Simulation summary

When barium manganese mercury sulfide (Ba₂MnHgS₄) (space group P4/mmm, #123) is calculated with revPBE (remark: doubtful: it includes the strain energy of another functional's geometry), the ΔH_f is -1.28 eV atom⁻¹.
We ran DFT-PBEsol on InAl3N4 (space group Cm) and found that its V/N is 11.6 Å³/atom.
When PbCaFeTaO6 (space group F-43m) (at 6 GPa) is calculated with DFT-PBE (remark: doubtful), the V/N is 11.6 Å³/atom.
When BaCuGaP2 (space group I-4m2) is calculated with DFT-PBE, the lattice constant a is 3.967 Å, the c-axis length is 13.29 Å, the D_calc is 5.280 g/cm3, the average nearest-neighbor distance is 2.643 Å, the min. Ga–1NN distance is 2.462 Å and the longest Ga bond length in the first coordination shell is 2.462 Å.
When Co (Fm-3m) is measured, the Debye temperature is 410 K (cubic). When face-centered cubic cobalt is calculated with DFT-PBE, the θ_D from elastic constants is 508.2 K.
We ran AM05 on KCaBr₂I (space group Pmma, #51) and found that its computed E_gap is 3.64 eV.
When potassium lithium gold oxide (KLi₂AuO₂) (space group I4mm, #107) (ε = +1.5% along [110], all other strain components zero) is calculated with DFT-PBE, the computed minimum direct energy gap is 3.181 eV.
When BiP₃Se₂Te₄ (space group Imm2, #44) is calculated with DFT-r2SCAN, the density of states N(E) averaged over approximately E_F ± 0.2 eV is 0.460 states/eV per atom.
We ran DFT-r2SCAN on antifluorite magnesium plumbide (+3% strain applied along the [001] axis) and found that its lowest optical phonon frequency at Γ (imaginary shown as negative) is 170.3 cm^-1.
When Zn₂PH (space group P6̄m2, #187) (at 2 GPa) is calculated with DFT-r2SCAN, the relative change in volume ΔV/V_0 is -2.563 %.
We ran DFT-HSE06 on barium zirconium hafnium oxide (Ba₃ZrHf₂O₉) (space group Cmmm, #65) and found that its computed E_gap is 4.86 eV.
As measured, ThOSe (P4/nmm) has a volume of 18.88 Å³/atom (100 K, diffraction). We ran SevenNet-l3i5 (machine-learned potential) on ThOSe (thorium oxyselenide) (space group P4/nmm, #129) and found that its V/N is 19.4 Å³/atom.